1. In₂GeSiO₇ (space group Cm), Oᵢ (q = 0) defect, cell size N_atoms = 33: PBEsol maximum host-atom displacement Δr_max 0.638 Å
2. BiSbSe₂Te (space group R3̄m): SevenNet-0+D3(BJ) (machine-learned potential) isotropic shear modulus μ (Hill approximation) 13.81 GPa, VRH Young's modulus 37.43 GPa, single-crystal elastic constant C11 67.92 GPa, single-crystal elastic constant C12 34.41 GPa, single-crystal elastic constant C13 33.34 GPa, single-crystal elastic constant C33 52.57 GPa
3. LaLuN₂(110) surface (space group P4/mmm), 12.4 Å thick film: LDA mean nearest-neighbor separation 2.361 Å, slab thickness d between the centres of the outermost atoms 10.22 Å, min. internuclear distance 2.203 Å
4. In3Se2S (space group Cm): rev-vdW-DF2 (remark: doubtful: it includes the strain energy of another functional's geometry) heat of formation -0.54 eV per atom
5. ordered Ge₀.₅Si₁.₅C₃ (space group Cm): PBE+D3(BJ) (remark: doubtful: it includes the strain energy of another functional's geometry) heat of formation 0.55 eV per atom
6. ordered GaSe₀.₅S₀.₅ (space group P6₃mc), freestanding sheet, number of layers: 2: PBE+D3 (remark: doubtful) E_vac − E_VBM 5.19 eV
7. LiIn₂Ag (space group P4/mmm): PBEsol cell volume per atom 19.4 Å3/atom
8. Nb3MoCo2 (space group Fmm2), (110) surface, 6.4 Å film: PBEsol γ_surf 2.97 J/m^2
9. Sc2In, (10-10) film, about 9 Å thick, with Hf for the outermost Sc: HSE06 (remark: doubtful: this k-mesh is coarse for a metal) work function φ 3.84 eV
10. α-NiS (space group P6₃/mmc): PBE D(E) averaged from about 0.4 eV below to about 0.4 eV above E_F 0.755 states/eV per atom
11. Al₂BN₃(100) surface (space group Cmc2₁), 13.4 Å thick film: r²SCAN+D4 E_vac − E_VBM 5.01 eV
12. MnFeNi2 (space group P4mm): MEAM (force field) bulk modulus B_0 166 GPa
13. ordered W₀.₅Mo₀.₅Ge₀.₂₅Si₁.₇₅ (space group Pm), V_Si (q = 0) defect (site 7 of 7), cell size N_atoms = 24: PBE D(E) averaged from about 0.4 eV below to about 0.4 eV above E_F 0.366 states/eV per atom
14. ordered Zr₀.₅Ti₀.₅N(100) surface (space group Pmmn), 4.6 Å thick film: PBE mean nearest-neighbor separation 2.021 Å, slab thickness d between the centres of the outermost atoms 3.068 Å, min. internuclear distance 1.932 Å
15. hexagonal GaTe (space group P6₃/mmc), freestanding sheet, 1 ML: LDA electron affinity (EA) 3.92 eV
16. MgZnO2 (space group P3m1), (11-20) surface, 8.2 Å film: PBEsol+U (remark: doubtful: it includes the strain energy of another functional's geometry) γ_surf 1.27 J/m^2
17. MnP-type NiSi (space group Pnma): revPBE D(E) averaged from about 0.2 eV below to about 0.2 eV above E_F 0.291 states/eV per atom
18. ordered CaHf₀.₂₅Zr₀.₇₅Te₃ (space group P1̄): r2SCAN (remark: doubtful: it includes the strain energy of another functional's geometry) E_mix (ref. CaHfTe₃ and CaZrTe₃, both Pnma) -0.288 meV/atom
19. Te₅Se (space group C2): r2SCAN cell length a 13.82 Å, lattice parameter b 4.667 Å, cell parameter along the c axis 7.895 Å
20. IrPt3Si4 (space group Pm): PET-OMAD-S (machine-learned potential) bulk modulus B_0 197 GPa
21. HgSbSe3, sheet: PBE electron affinity (EA) 4.88 eV
22. CdGeBi₂ (space group P4̄m2), Sn_Bi defect, x_Sn = 25%: LDA D(E) averaged from about 0.4 eV below to about 0.4 eV above E_F 0.437 states/eV per atom
23. In3NPAs (space group P3m1), (11-20) surface, 8.1 Å film: PBE γ_surf 0.33 J/m^2
24. 2H-WTe₂, freestanding sheet, number of layers: 3: rev-vdW-DF2 cleavage energy E_cl 0.35 J/m^2
25. Cd₃S₂Se (space group Cm), V_Se (q = 0) defect (site 2 of 2), cell size N_atoms = 36: WC calculated largest E_g near the Fermi energy 1.570 eV, calculated energy separation between the highest filled and lowest empty states 1.570 eV
26. zincblende BP(110) surface, 14.4 Å thick film: HSE06 calculated E_gap 1.13 eV [experiment: bulk BP (F-43m): band gap 2.0 eV (300 K)]
27. CuAl₂ (space group Cmmm), Al_Cu (q = 0) defect, copper-rich, 36 atoms/cell: PBEsol defect formation enthalpy ΔH_f 0.26 eV
28. SnS₂(110) surface (space group I4̄2d), 8.7 Å thick film: PBE0@PBE E_vac − E_VBM 7.75 eV [experiment: SnS2 (P-3m1): ionisation energy 6.44 eV (single crystal, 300 K, slight surface contamination, possible band bending, XPS)]
29. KVH₃ (space group Pm3̄m), Cr_V defect, 1/8 substitution: PBE net μ_spin per cell 1 Bohr magnetons, highest spin moment of any atom 3.584 Bohr magnetons
30. Ba2TiSnO6 (space group Fm-3m): PBEsol total (electronic + ionic) dielectric constant 30.9
31. WGe₂(110) surface (space group I4/mmm), 11.7 Å thick film: LDA D(E) averaged from about 0.2 eV below to about 0.2 eV above E_F 0.616 states/eV per atom
32. ordered InP₀.₅As₀.₅ (space group R3m), Inᵢ (q = 0) defect, vs. pure elements, 28 atoms/cell: PBE+D3(BJ) (remark: doubtful: it includes the strain energy of another functional's geometry) defect formation enthalpy ΔH_f 2.09 eV